Calculated properties

rhombohedral Ba3FeO4 (No. 167) by PBEsol → maximum local spin moment 2.994 Bohr magnetons
FeF2 (ferrous fluoride), (001) thin film, thickness ≈ 10 Å, Cl substituted for the outermost F by HSE12s → maximum local spin moment 3.660 Bohr magnetons
H2MnAsO5 (C2/c) by r²SCAN (remark: not the ground state) → maximum local spin moment 3.713 Bohr magnetons
Mn2SCl2 (C2/m) by rVV10 → maximum local spin moment 4.309 Bohr magnetons
tetragonal NiC4N6 (nickel(II) dicyanamide) (No. 136) by AM05+U → maximum local spin moment 1.744 Bohr magnetons; vs experiment: NiC4N6 (Pnnm): ordered moment 2.21 μB (for Ni, neutron powder diffraction)
rhombohedral CoOsF6 (No. 148) by PBEsol+U (remark: doubtful: the moment doesn't fit the electron count, so bands are partly filled on this k-mesh) → maximum local spin moment 2.616 Bohr magnetons
Ca2Al2O5 (Ima2), Y substituting for Ca, 1 in 8 by PBEsol (remark: doubtful: the result may have an error that comes from the set-up or the analysis) → maximum local spin moment 0.051 Bohr magnetons
cubic Ra2YOsO6 (No. 225) by MS0 (remark: not the ground state) → maximum local spin moment 2.069 Bohr magnetons
wolframite-type nickel molybdate by vdW-DF2 (remark: not the ground state) → maximum local spin moment 1.512 Bohr magnetons; vs experiment: NiMoO4 (C2/m): ordered moment 1.62 μB (for Ni, 1.5 K, neutron powder diffraction)
rhombohedral ZrNbFe3Co (No. 160) by PBEsol (remark: not the ground state; doubtful) → maximum local spin moment 1.011 Bohr magnetons, E_mix (ref. ZrNbCo4 and ZrNbFe4, both F-43m) 0.334 meV per atom
O3-type sodium cobalt oxide, (11-20)-oriented surface, 8.7 Å thick film by PBEsol → maximum local spin moment 2.514 Bohr magnetons
rhombohedral perovskite praseodymium aluminate by PBEsol → maximum local spin moment 1.899 Bohr magnetons
WMoSSe3, In substituting for W in a sheet, 1 in 6 by r²SCAN → maximum local spin moment 0.483 Bohr magnetons
monoclinic BaCuCrS3 (No. 11) by PBEsol → maximum local spin moment 2.720 Bohr magnetons
rhombohedral BaNi2P2O8 (No. 148) by r²SCAN (remark: not the ground state) → maximum local spin moment 1.687 Bohr magnetons; vs experiment: ordered moment 2 μB (for Ni, 4.2 K, neutron diffraction)
monoclinic KOsOCl4 (No. 12) by vdW-DF2 (remark: doubtful) → maximum local spin moment 0.010 Bohr magnetons